DFT-r2SCAN predicts that TaGe2 (space group I4/mmm, No. 139) has a volume of 16.1 Å³/atom. In the lab, TaGe2 (P6222) shows a volume of 15.79 Å³/atom (diffraction).
DFT-r2SCAN predicts that EuSiO3 (space group Pm-3m, No. 221) has a volume of 9.9 Å³/atom.